DFT results

PBE+D3(BJ) predicts that a 2D sheet of P-copper tungsten sulfide (1L nanosheet) has a valence band maximum below the vacuum level of 5.66 eV. PBEsol predicts that Ga substituting for Ge (site 1 of 2) in SnGe2N4 (P21/m) (1 in 12) has an a-axis length of 8.298 Å, a lattice parameter b of 3.188 Å, a cell length c of 8.331 Å, a mean distance between the dopant and its 4 nearest neighbours of 1.911 Å and a volume change per atom of 0.451 %. PET-OMat-S+D3(BJ) (machine-learned potential) predicts that a neutral Zn-on-Te antisite in ZnTe (I-4m2) (under +1.2% of biaxial strain in the (001) plane, 32-atom cell, Te-rich) has a formation energy E_f of 4.25 eV. r2SCAN+rVV10 gives ordered NiSi0.5Ge0.5(010) (Pmc21) (slab thickness = 11.3 Å) a workfunction of 4.43 eV. SevenNet-0 (machine-learned potential) gives NaAgPdH4 (I-4m2) (remark: doubtful: the cell and its end members may not have kept one structure) an energy relative to the composition-weighted average of Na2PdH4 and Ag2PdH4 in their I4/mmm forms of 5.220 meV per atom. PET-OMat-S (machine-learned potential) predicts that Si3C (Pmn21) has a volume per atom of 14.9 A^3/atom. PBE0@PBE predicts that a 2D sheet of ordered Sn0.25Ge0.75I2 (R-3m) (1L nanosheet) has a computed direct band gap of 3.822 eV. PBEsol gives CuPt-ordered In0.5Ga0.5Sb(11-20) (R3m) (slab thickness = 6.7 Å) a specific surface energy of 0.49 J/m2. rev-vdW-DF2 gives a 2D sheet of HfZr2S6 (C2/m) (1L nanosheet) a valence band maximum below the vacuum level of 6.69 eV. r²SCAN predicts that SrInSn (P63/mmc) has a formation energy from the elements of -0.63 eV/atom. LDA (VWN) predicts that a 2D sheet of TaMoS4 (Pmmn) (1L nanosheet) has a density of states N(E) averaged over approximately EF ± 0.2 eV of 0.456 states/eV per atom. LDA predicts that Ta at the W position (TaW) in ordered W0.5Mo0.5O3 (P4cc) (1 of 4 replaced) has a computed highest occupied to lowest unoccupied eigenvalue gap of 0.000 eV. LDA gives CoPt (R-3m) a density of states N(E) averaged over approximately EF ± 0.2 eV of 1.045 states/eV per atom, an average vF of 4.003 10⁵ m/s, a spin polarisation in the vicinity of the Fermi level of -60.93 % and a largest local spin magnetic moment μ_spin of 1.827 μ_B. Experiment gives CoPt (P4/mmm) an ordered moment of 1.7 μB (for Co, on a powder). PBEsol predicts that MgZn3CdO5 (Cm) has a formation energy from the elements of -1.62 eV/atom. MACE-MPA-0 (machine-learned potential) gives ZrTiNbN3 (Imm2) an incompressibility of 267 GPa. LDA gives ordered Ge0.5Si0.5P (Cm) a density of states N(E) averaged over approximately EF ± 0.2 eV of 0.192 states/eV per atom and an average vF of 13.18 10⁵ m/s.